Simulation summary

- Cs2SO4 (Pnma): rev-vdW-DF2 (remark: without LO-TO splitting) ω_max(Γ) 1083 cm^-1
- delafossite CuInO2 (R-3m): optB86b-vdW (remark: without LO-TO splitting) ω_max(Γ) 644 cm^-1 [lab value: highest zone-centre phonon = 678 cm⁻¹ (3-layer polytype, powder, Raman)]
- tetragonal BiOBr (P4/nmm): SCAN (remark: without LO-TO splitting) ω_max(Γ) 470 cm^-1
- monoclinic CuO (C2/c): LAK (remark: without LO-TO splitting) ω_max(Γ) 626 cm^-1 [lab value: highest zone-centre phonon = 625 cm⁻¹ (monoclinic (tenorite), powder, 300 K, Raman spectroscopy)]
- HoPO4 (I41/amd): r²SCAN0 (remark: without LO-TO splitting) ω_max(Γ) 1103 cm^-1 [lab value: highest zone-centre phonon = 1057 cm⁻¹ (Raman)]
- GdFeO3 perovskite: PBE+D3 (remark: without LO-TO splitting) ω_max(Γ) 557 cm^-1 [lab value: highest zone-centre phonon = 640.5 cm⁻¹ (powder, 80 K, Raman)]
- galena (PbS): HSE06 (remark: without LO-TO splitting) ω_max(Γ) 38 cm^-1 [lab value: highest zone-centre phonon = 65 cm⁻¹ (at 300 K)]
- Co3O4 (Fd-3m): RPBE (remark: without LO-TO splitting) ω_max(Γ) 604 cm^-1 [lab value: highest zone-centre phonon = 694 cm⁻¹ (spinel, powder, Raman spectroscopy)]
- K2SO4 (Pnma): MS2 (remark: without LO-TO splitting) ω_max(Γ) 1155 cm^-1 [lab value: highest zone-centre phonon = 1146 cm⁻¹ (powder, Raman)]
- tetragonal ErPO4: revPBE+D3 (remark: without LO-TO splitting) ω_max(Γ) 1035 cm^-1 [lab value: highest zone-centre phonon = 1058 cm⁻¹ (295 K, micro-Raman)]
- rock salt LiBr (Fm-3m): HSE06 (remark: without LO-TO splitting) ω_max(Γ) 143 cm^-1 [lab value: LiBr (Fm-3m): highest zone-centre phonon = 171 cm⁻¹ (film, 295 K, far-infrared transmission minimum)]
- AlAs: vdW-DF3-opt2 (remark: without LO-TO splitting) ω_max(Γ) 350 cm^-1 [lab value: highest zone-centre phonon = 363 cm⁻¹ (zinc blende, Raman)]
- monoclinic Ga2S3: optB88-vdW (remark: without LO-TO splitting) ω_max(Γ) 378 cm^-1 [lab value: highest zone-centre phonon = 411 cm⁻¹ (powder, infrared spectroscopy)]
- NaCl-type BaO: BLYP (remark: without LO-TO splitting) ω_max(Γ) 78 cm^-1 [lab value: highest zone-centre phonon = 146 cm⁻¹ (infrared TO mode)]
- Y-123 (Ba2YCu3O7): revTPSS (remark: without LO-TO splitting) ω_max(Γ) 580 cm^-1
- MgO (Fm-3m): HSEsol (remark: without LO-TO splitting) ω_max(Γ) 409 cm^-1 [lab value: highest zone-centre phonon = 396.5 cm⁻¹ (rocksalt, single crystal, 295 K, infrared reflectance)]
- NaI (Fm-3m): optB88-vdW (remark: without LO-TO splitting) ω_max(Γ) 119 cm^-1 [lab value: NaI (Fm-3m): highest zone-centre phonon = 115 cm⁻¹ (film, far-infrared transmission)]
- α-Na2IrO3: LDA (remark: without LO-TO splitting) ω_max(Γ) 544 cm^-1
- zinc blende MnS: RPBE (remark: without LO-TO splitting) ω_max(Γ) 264 cm^-1 [lab value: MnS (rock salt, Fm-3m): highest zone-centre phonon = 185 cm⁻¹ (infrared reflectance)]
- SiP2O7 (Pa-3): PBE+D3 (remark: without LO-TO splitting) ω_max(Γ) 1319 cm^-1 [lab value: highest zone-centre phonon = 1234 cm⁻¹ (cubic, polycrystal, Ag mode, Raman spectroscopy)]
- V2GeC (P6_3/mmc): PBE+D3 (remark: without LO-TO splitting) ω_max(Γ) 696 cm^-1
- KCl: r²SCAN0 (remark: without LO-TO splitting) ω_max(Γ) 144 cm^-1 [lab value: highest zone-centre phonon = 145.4 cm⁻¹]
- sylvanite (AgAuTe4): OFR2 (remark: without LO-TO splitting) ω_max(Γ) 171 cm^-1 [lab value: highest zone-centre phonon = 158 cm⁻¹ (300 K, polarized Raman)]
- rock salt EuSe: LDA (remark: without LO-TO splitting) ω_max(Γ) 160 cm^-1 [lab value: zone-centre TO phonon = 130 cm⁻¹ (cubic, 4.2 K, Raman scattering)]
- GaN: vdW-DF-cx (remark: without LO-TO splitting) ω_max(Γ) 673 cm^-1 [lab value: highest zone-centre phonon = 692 cm⁻¹ (300 K, inelastic x-ray scattering)]
- sulvanite Cu3VS4: optB88-vdW (remark: without LO-TO splitting) ω_max(Γ) 428 cm^-1
- CoSb3 (Im-3): PBEsol (remark: without LO-TO splitting) ω_max(Γ) 275 cm^-1 [lab value: highest zone-centre phonon = 275 cm⁻¹ (skutterudite, infrared-active Fu mode, far-infrared reflection)]
- spinel ZnFe2O4 (Fd-3m): PBE (remark: without LO-TO splitting) ω_max(Γ) 590 cm^-1 [lab value: highest zone-centre phonon = 647 cm⁻¹ (spinel, 300 K, Raman spectroscopy)]
- rock-salt RbCl (Fm-3m): MS2 (remark: without LO-TO splitting) ω_max(Γ) 112 cm^-1 [lab value: RbCl (Fm-3m): highest zone-centre phonon = 118 cm⁻¹ (film, far-infrared transmission)]
- cubic SrTiO3 (Pm-3m): optB86b-vdW (remark: without LO-TO splitting) ω_max(Γ) 531 cm^-1 [lab value: highest zone-centre phonon = 546.1 cm⁻¹ (cubic perovskite, single crystal, 300 K, FTIR reflectivity)]
- zinc blende SiC: r²SCAN-L (remark: without LO-TO splitting) ω_max(Γ) 787 cm^-1 [lab value: highest zone-centre phonon = 797.5 cm⁻¹ (3C (zinc blende), 292 K, FTIR reflectance)]
- chalcopyrite CuInS2 (I-42d): LAK (remark: without LO-TO splitting) ω_max(Γ) 314 cm^-1 [lab value: highest zone-centre phonon = 328 cm⁻¹ (infrared spectroscopy)]